[r2SCAN+rVV10] MgSi(BO3)F3 (R3): density = 3.50 g/cm³, energy above competing phases = 83 meV/atom, cohesive energy = 5.86 eV/atom
[r2SCAN+rVV10] La6OsTe2 (P-62m): volume = 30 Å³/atom
[DFT-HSE06] TlCuZrS3 (Cmcm): computed least direct gap = 1.57 eV
[Meep, on r2SCAN with the gap of HSE06] CaBi2O4 (R-3m): wire-grid extinction ratio at 193 nm = 42.6 dB, wire-grid transmittance at 193 nm = 28 %
[r2SCAN with independent particles and HSE06's gap, where absorption reaches 1 per μm] CsAu (Fm-3m): photon energy at which absorption reaches 1 per μm = 2.50 eV
[r2SCAN+U] Ni2FeF6 (P21/c): shear modulus = 41 GPa, Young's modulus = 110 GPa
[r2SCAN+U] delafossite cuprous ferrite: net magnetic moment = 0.0 μB/atom; vs experiment: saturation moment per atom = 1.25 μB (delafossite, rhombohedral, powder, in a saturating field, 8 K, pulsed-field magnetization)
[HSE06, without spin-orbit coupling] rock-salt quicklime, wavelength: 193, thickness: 2000, diameter: 50, bias: 3, gap: HSE06, bands: semilocal: computed band gap in the photodiode = 5.31 eV
[DFT-r2SCAN] Li4ZnGa2 (R-3m), (10-11) facet: surface energy = 0.6 J/m2
[r2SCAN+rVV10] AsTe2 (P21/c): shear modulus = 11 GPa, Young's modulus = 29 GPa
[DFT-r2SCAN] Mn3Te (Cmcm): formation energy = -0.1 eV/atom
[DFT-r2SCAN] RuAsP (Pmn21), temperature: 300: lattice thermal conductivity along c at 300 K by the Boltzmann equation in r2SCAN = 33.12 W/(m K), rise in the lattice thermal conductivity in r2SCAN at 300 K with one isotope of each element = 5.4 %
[DFT-r2SCAN] Ba2TiNbO6 (Fm-3m), (210) facet: work function = 1.8 eV
[DFT-r2SCAN] TiSn2O6 (P42/mnm): formation energy = -2.3 eV/atom
[r2SCAN+rVV10] CaGeSe2 (Pm): lattice thermal conductivity along a at 300 K by the Boltzmann equation in r2SCAN = 3.85 W/(m K), lattice thermal conductivity along b at 300 K by the Boltzmann equation in r2SCAN = 5.63 W/(m K), lattice thermal conductivity along c at 300 K by the Boltzmann equation in r2SCAN = 3.85 W/(m K), free path beyond which half of the heat is carried at 300 K by the Boltzmann equation in r2SCAN = 13.9 nm, mean lattice thermal conductivity with one isotope of each element at 300 K by the Boltzmann equation in r2SCAN = 4.56 W/(m K), share of the heat-carrying phonons' scattering that is by four-phonon collisions at 300 K by the Boltzmann equation in r2SCAN = 9.1 %
[an independent-particle absorption spectrum (r2SCAN, shifted to G0W0's gap)] Mg6TaO8 (Cmme), gap: G0W0, wavelength: 589, thickness: 500: computed height of the onset of absorption above the band gap = 0.34 eV, refractive index at 589 nm = 1.86, birefringence at 589 nm = 0.261
[DFT-r2SCAN] Y2Os3Ge5 (C2/c): density = 10.33 g/cm³, energy above competing phases = -40 meV/atom, cohesive energy = 5.70 eV/atom, states at Fermi level = 0.31 per eV per atom
[DFT-r2SCAN] PbHfO4 (Cmmm): electronic permittivity by r2SCAN = 5.16
[r2SCAN+U] Pt2TiO4 (I41/amd), (001) facet (remark: may be polar): surface energy = 1.8 J/m2
[r2SCAN, for the best-conducting or the mean polarisation] BaSr2BiF4 (P4/mmm): energy of the lowest plasmon for the best-conducting or the mean polarisation = 2.25 eV
[DFT-HSE06] K3LiSi4 (Pnma): computed band gap = 2.1 eV
[r2SCAN, Reuss's bound at 300 K] AlBS3 (P63): Reuss bulk modulus at 300 K by r2SCAN = 18.2 GPa
[DFT-HSE06] Tl2O (thallium(I) oxide) (R-3m): assured complexity factor of the holes in HSE06 = 26.2, assured density-of-states mass of the holes in HSE06 = 2.48 mₑ, complexity factor of the electrons in HSE06 = 6.2, electron mass in HSE06, in the lightest direction = 0.16 mₑ, electron mass in HSE06, in the heaviest direction = 0.37 mₑ, least vertical distance from the electrons' band to the next, near its edge, in HSE06 = 0.40 eV
[DFT-r2SCAN] W3MoC3 (P63mc): root-mean-square Fermi velocity = 4.22 10⁵ m/s, plasma frequency along a = 3.83 eV, plasma frequency along b = 3.83 eV, plasma frequency along c = 1.36 eV